monoclinic C₄H₁₂CuN₂O₄ [P2₁/c], at 1 GPa by r2SCAN+D3(BJ) -> average volume per atom 7.8 Å³ per atom [lab value: C4H12CuN2O4 (P21/c) at ambient pressure: volume = 8.71 Å³/atom (295 K, diffraction)]
orthorhombic Ag₂SnS₂Te [Cmc2₁], +1.5% uniaxial strain along [100] by r2SCAN meta-GGA -> average volume per atom 27.3 Å³ per atom